{"formula": "B1 LaTe", "case": "at 3 GPa", "xc": "PBEsol", "V/N [Å3/atom]": 31.2, "lab value": "LaTe (Fm-3m) at ambient pressure: volume 32.91 Å³/atom (diffraction)"}
{"formula": "Hf2ZrTiN4", "sg": "I-4m2", "xc": "PBEsol", "ΔEf [eV atom⁻¹]": -1.87}
{"formula": "Rh₃Li₂NaO₆", "sg": "C2/m", "xc": "rSCAN", "remark": "doubtful: it includes the strain energy of another functional's geometry", "ΔE_mix vs. R3̄m NaRhO₂ and R3̄m LiRhO₂ [meV atom⁻¹]": 14.77}
{"formula": "HgLiAs", "sg": "F4̄3m", "xc": "PBEsol+D3", "V/N [Å3/atom]": 20.1}
{"formula": "YSeH", "sg": "P-6m2", "xc": "AM05", "V/N [Å3/atom]": 16.2}
{"formula": "AlB2-type ScB₂", "case": "+0.75% shear strain between [11-20] and [1-100]", "xc": "LDA", "DOS within ~0.2 eV of EF [states/eV per atom]": 0.305, "average Fermi velocity [10⁵ m/s]": 6.044, "energy relative to the unstrained structure [meV atom⁻¹]": 0.402, "shear stress component [GPa]": 1.821}
{"formula": "cubic Na₂S", "xc": "PBE", "me* [m0]": 0.29}
{"formula": "cubic Li₃Sb", "case": "-1.5% uniaxial strain along [111]", "xc": "PBEsol+D3(BJ)", "calculated bandgap [eV]": 0.71, "lab value": "unstrained Li3Sb (β, Fm-3m): band gap 1.25 eV"}
{"formula": "AlBAs₂", "sg": "R3m", "xc": "PET-OMAD-S (machine-learned potential)", "C44 [GPa]": 45.23, "Voigt-Reuss-Hill Poisson ratio ν_VRH": 0.257, "Vickers hardness (empirical model) [GPa]": 7.471, "longitudinal wave velocity of the polycrystalline aggregate [km/s]": 5.941, "vt (polycrystal) [km/s]": 3.396, "θD^el [K]": 427.4}
{"formula": "NaHF₂", "sg": "I4/mcm", "xc": "PET-OMAD-S (machine-learned potential)", "K0 [GPa]": 37}
{"formula": "Be2C", "sg": "Fm-3m", "xc": "PBEsol+D3(BJ)", "calculated bandgap [eV]": 2.19}
{"formula": "Al₂NP", "sg": "R3m", "xc": "PET-MAD-S 1.6+D3(BJ) (machine-learned potential)", "lowest Γ-point phonon frequency excluding acoustic modes (imaginary reported as negative) [1/cm]": 167.3}
{"formula": "Li₃Na₅Te₄", "sg": "P4̄3m", "xc": "r2SCAN", "remark": "doubtful: it includes the strain energy of another functional's geometry", "ΔE_mix vs. Fm3̄m Li₂Te and Fm3̄m Na₂Te [meV atom⁻¹]": 39.46}
{"formula": "CdSe", "sg": "P6₃/mmc", "xc": "PET-OMAD-S (machine-learned potential)", "V/N [Å3/atom]": 22.7, "lab value": "CdSe (P63mc): volume 28.05 Å³/atom (diffraction)"}
{"formula": "Föppl-structure LiO", "xc": "MACE-MPA-0 (machine-learned potential)", "V/N [Å3/atom]": 8.7, "lab value": "volume 8.37 Å³/atom (diffraction)"}
{"formula": "KRb₃H₄", "sg": "Pm3̄m", "xc": "HSE06@PBE", "calculated bandgap [eV]": 3.54}
{"formula": "hexagonal WC", "sg": "P6̄m2", "case": "at 5 GPa", "xc": "r2SCAN", "intrinsic resistivity at 300 K [micro-ohm cm]": 12.0, "lab value": "WC (P-6m2) at ambient pressure: resistivity 19 μΩ cm"}
{"formula": "ZnHgSSe", "sg": "R3m", "xc": "PET-OMAD-S (machine-learned potential)", "C44 [GPa]": 19.55, "Voigt-Reuss-Hill Poisson ratio ν_VRH": 0.341, "longitudinal wave velocity of the polycrystalline aggregate [km/s]": 3.612, "vt (polycrystal) [km/s]": 1.776, "θD^el [K]": 206.7}
{"formula": "alpha-LiAlO2", "sg": "R-3m", "xc": "PBEsol", "V/N [Å3/atom]": 8.0, "lab value": "LiAlO2 (P41212): volume 10.43 Å³/atom (345 K, diffraction)"}
{"formula": "B1 KF", "case": "at 9 GPa", "xc": "PBE0", "calculated bandgap [eV]": 10.22, "lab value": "KF (Fm-3m) at ambient pressure: band gap 11.0 eV"}
{"formula": "CaCS₃", "sg": "R3̄c", "xc": "PBEsol", "V/N [Å3/atom]": 22.2}
{"formula": "AlGaSb₂", "sg": "I4̄2d", "xc": "PET-OMAD-S (machine-learned potential)", "C44 [GPa]": 36.61, "Voigt-Reuss-Hill Poisson ratio ν_VRH": 0.256, "Vickers hardness (empirical model) [GPa]": 4.243, "longitudinal wave velocity of the polycrystalline aggregate [km/s]": 4.183, "vt (polycrystal) [km/s]": 2.395, "θD^el [K]": 258.3, "lab value": "Al0.5Ga0.5Sb (alloy, F-43m): Knoop hardness 335 kgf/mm² (polycrystal)"}
{"formula": "antiperovskite Ca₃NSb", "case": "+1.6% uniaxial strain along [001], other dimensions held", "xc": "PET-OMAD-S (machine-learned potential)", "energy relative to the unstrained structure [meV atom⁻¹]": 2.229, "σ_uniaxial (tensile > 0) [GPa]": 1.974}
{"formula": "Al₂PAs", "sg": "P4̄m2", "case": "+2% biaxial strain in the (001) plane", "xc": "PBEsol", "K0 [GPa]": 73}